Calculated properties

Calculations on vacancy-ordered double perovskite cesium tellurium iodide (P = 1 GPa) with HSEsol yield a computed band-gap energy of 1.77 eV. Measurements on Cs2TeI6 (Fm-3m) at ambient pressure find an optical gap of 1.52 eV (optical).
Calculations on MoVC2 (space group R-3m) with PBEsol yield a K_0 of 343 GPa.